## trigonal CsRbAg₂Te₂ in P3̄m1, trigonal
r2SCAN+D3(BJ) results
average volume per atom: 35.1 Å3/atom

## rhombohedral KAlC₂O₆ in R3̄, rhombohedral
vdW-DF2 results
average volume per atom: 11.8 Å3/atom

## cuprite (Cu₂O), under 8 GPa
rigid-ion Morse (force field) results
average volume per atom: 12.2 Å3/atom
measured: Cu2O (Pn-3m) at ambient pressure: volume 12.96 Å³/atom (diffraction)

## B20 RuGe in P2₁3, cubic, (111) in-plane biaxial strain of +1.5%
PBEsol results
average volume per atom: 14.4 Å3/atom

## cubic MgPd₂ in Fd3̄m, cubic
optB86b-vdW results
average volume per atom: 16.9 Å3/atom

## rhombohedral MgCd₂ZnTe₄ in R3m, rhombohedral
r2SCAN results
average volume per atom: 33.2 Å3/atom

## triclinic FeN₄ in P1̄, triclinic
PBEsol results
average volume per atom: 7.2 Å3/atom

## orthorhombic LuSi in Cmcm, orthorhombic
OFR2 results
average volume per atom: 19.5 Å3/atom

## tetragonal TaAs in I4₁md, tetragonal, uniaxial [001] strain of +0.5%
HISS results
average volume per atom: 17.0 Å3/atom

## tetragonal MgZnO₂ in P4/mmm, tetragonal
LDA results
average volume per atom: 9.2 Å3/atom

## monoclinic ScGe₂SbTe₅ in Cm, monoclinic
HSE06 results
average volume per atom: 30.4 Å3/atom

## hexagonal MgZr₆Sn in P6̄m2, hexagonal
PET-OMAD-S (machine-learned potential) results
average volume per atom: 21.6 Å3/atom

## layered LiNbO₂, (101̄0) in-plane biaxial strain of -1%
PET-OMat-S+D3(BJ) (machine-learned potential) results
average volume per atom: 9.4 Å3/atom
measured: unstrained LiNbO2 (P63/mmc): volume 9.66 Å³/atom (diffraction)

## trigonal NbMo₂SiC₄ in P3m1, trigonal
optB86b-vdW results
average volume per atom: 12.3 Å3/atom

## tetragonal Sr₈CoIrAu₂ in I4/mmm, tetragonal
PBEsol results
average volume per atom: 32.8 Å3/atom

## tetragonal LaPt₂Mg₂ in P4/mmm, tetragonal
MS2 results
average volume per atom: 21.0 Å3/atom